DFT results

crystal & space group & case & experiment & functional & remark & result \\
\hline
rhombohedral WMoRuCo$_3$ & #160 & - & - & DFT (r2SCAN) & - & electronic DOS in a window of about ±0.2 eV centered on the Fermi energy 0.859 states/eV per atom; spin polarization near the Fermi level -21.21 %; maximum spin magnetic moment on a single atom 1.676 μB \\
tetragonal Fr$_2$CuBr$_5$ & #123 & - & - & DFT (r2SCAN) & - & ΔE$_f$ -1.25 eV per atom \\
cubic LiVOsSn & #216 & - & - & DFT-PBEsol & - & polycrystalline longitudinal sound velocity 4.968 km/s; aggregate shear-wave velocity V$_S$ 2.442 km/s; elastic Debye temperature θ$_D$ 334.2 K \\
orthorhombic In$_2$W$_3$O$_{12}$ & #60 & +3% equibiaxial strain in (001) & In2W3O12 (Pbcn): a = 13.382, b = 9.614, c = 9.713 Å (diffraction, on the paper's own axes) & hybrid DFT (HSE06) & - & lattice constant a 14.01 Å; cell parameter along the b axis 10.01 Å; cell parameter along the c axis 9.544 Å; density 4.831 g/cc; mean distance to the closest neighbouring atom 1.809 Å; shortest O nearest-neighbour distance 1.764 Å \\
rhombohedral ordered Si$_{0.5}$Ge$_{0.5}$SbSe$_3$ & #148 & R$\bar{3}$ chemical order, 0% hetero-pairs & - & r2SCAN+D3(BJ) & - & ΔE$_f$ -0.33 eV per atom \\
CoIr3Ge2 & P-6m2 & - & - & v2-sregTM & - & electronic DOS in a window of about ±0.2 eV centered on the Fermi energy 0.606 states/eV per atom \\
orthorhombic AlCoNiCu & #47 & - & - & hybrid DFT (HSE06) & doubtful & bulk modulus 141 GPa \\
Ag6CdAl & P4/mmm & - & - & DFT (r2SCAN) & - & density 9.438 g/cc; mean distance to the closest neighbouring atom 2.865 Å; lattice constant a 4.113 Å; cell parameter along the c axis 8.182 Å; average Al-site bond length (12 nearest neighbors) 2.870 Å \\
SrMg4O5 & C2/m & +3% biaxial strain in the (001) plane & - & hybrid DFT (HSE06) & - & theoretical minimum direct energy gap 4.996 eV \\
UPd2Si2 & I4/mmm & - & ordered moment 1.9 μB (ThCr2Si2 type, for U, 8 K, elastic neutron scattering) & PBEsol+SOC & - & electronic DOS in a window of about ±0.4 eV centered on the Fermi energy 1.372 states/eV per atom; maximum spin magnetic moment on a single atom 1.606 μB; largest orbital moment magnitude on any atom 2.333 μB \\
tetragonal O & #92 & P = 6 GPa & O2 (γ, Pm-3n) at ambient pressure: density 1.34 g/cm³ (crystallographic) & rVV10 & - & lattice constant a 3.425 Å; cell parameter along the c axis 8.238 Å; density 2.199 g/cc \\
orthorhombic Zr$_4$As$_3$O & #65 & - & - & hybrid DFT (HSE06) & doubtful: it includes the strain energy of another functional's geometry & ΔE$_f$ -1.39 eV per atom \\
rhombohedral Sb$_{10}$Te$_3$ & #166 & cell parameters taken from Bi$_{10}$Te$_3$ & - & r2SCAN+D3(BJ) & - & mean distance to the closest neighbouring atom 3.020 Å; avg. 1NN shell distance (Sb site) 3.031 Å \\
rhombohedral Hf$_2$MoMn$_3$ & #166 & - & - & DFT (LDA) & - & electronic DOS in a window of about ±0.2 eV centered on the Fermi energy 1.011 states/eV per atom; spin polarization near the Fermi level 29.03 %; maximum spin magnetic moment on a single atom 0.924 μB \\
cubic Cd$_6$SnO$_8$ & #225 & P = 2 GPa & - & hybrid DFT (HSE06) & - & lattice constant a 9.353 Å; density 7.478 g/cc; mean distance to the closest neighbouring atom 2.216 Å; average Sn-site bond length (6 nearest neighbors) 2.076 Å \\
In7GaAs4Bi4 & Pm & on the lattice of In7GaAs4Sb4 & - & DFT (r2SCAN) & - & mean distance to the closest neighbouring atom 2.660 Å; average Bi-site bond length (4 nearest neighbors) 2.817 Å \\
hexagonal UO$_3$ & #191 & - & - & rVV10 & - & c$_{13}$ 34.57 GPa; c$_{33}$ 505.3 GPa; c$_{44}$ 32.44 GPa; 50th-percentile optical transition energy 2.882 eV; ν$_H$ 0.421 \\
hexagonal SrNiO3 & P63/mmc & +2.4% biaxial strain in the (11-20) plane & - & hybrid DFT (HSE06) & - & cell volume per atom 12.3 Å³ per atom \\
trigonal Ag$_7$In$_2$ & #164 & - & - & PET-OMat-S (machine-learned potential) & - & cell volume per atom 18.9 Å³ per atom \\
rhombohedral Cu$_8$In$_3$Sn & #160 & - & - & r2SCAN+SOC & - & electronic DOS in a window of about ±0.4 eV centered on the Fermi energy 0.218 states/eV per atom \\
rhombohedral IrCo$_2$PdGa$_4$ & #166 & - & - & hybrid DFT (HSE06) & - & net magnetization 0.36 Bohr magnetons per atom \\
trigonal SrCd$_2$As$_2$ & #164 & - & - & DFT-PBEsol & - & theoretical minimum direct energy gap 0.188 eV \\
Ti3VRu4 & P4/mmm & - & - & WC & - & electronic DOS in a window of about ±0.2 eV centered on the Fermi energy 0.581 states/eV per atom \\
tetragonal Zr$_5$Al$_3$ & #140 & - & - & DFT (r2SCAN) & doubtful: the average over energy may be far from the value at the Fermi level itself, and can even change the other way & electronic DOS in a window of about ±0.4 eV centered on the Fermi energy 1.025 states/eV per atom \\
monoclinic ordered In$_{0.8}$Ga$_{0.2}$P$_{0.4}$Sb$_{0.6}$ & #5 & - & - & PET-OMat-S (machine-learned potential) & - & ΔE$_f$ 0.09 eV per atom \\
monoclinic SrMnCl$_4$ & #10 & ++− spin pattern & - & DD-r2SCANH & - & net magnetization 0.28 Bohr magnetons per atom \\
triclinic C$_{10}$H$_{12}$O$_8$ & #2 & P = 4 GPa & - & HLE16 & - & theoretical minimum direct energy gap 3.252 eV \\
MoSn3Se8 & P3m1 & - & - & r2SCAN+rVV10 & - & ΔE$_f$ -0.38 eV per atom \\
Cd2FeHgTe4 & Pmm2 & +1.5% uniaxial strain along [010] & - & HISS & - & net magnetization 0.00 Bohr magnetons per atom \\
MgAuSb & F-43m & +2% biaxial strain in the (001) plane & - & DFT (LDA) & - & electronic DOS in a window of about ±0.2 eV centered on the Fermi energy 0.175 states/eV per atom; average electron speed at the Fermi level 6.951 10⁵ m/s; strain energy per atom 4.333 meV per atom; mean in-plane stress (negative in compression) 1.711 GPa \\
hexagonal MgTl$_2$P$_2$ & #194 & - & - & MS1 & - & cell volume per atom 24.1 Å³ per atom \\
tetragonal Mg$_3$Cu$_4$Sn & #139 & - & - & hybrid DFT (HSE06) & - & electronic DOS in a window of about ±0.2 eV centered on the Fermi energy 0.206 states/eV per atom \\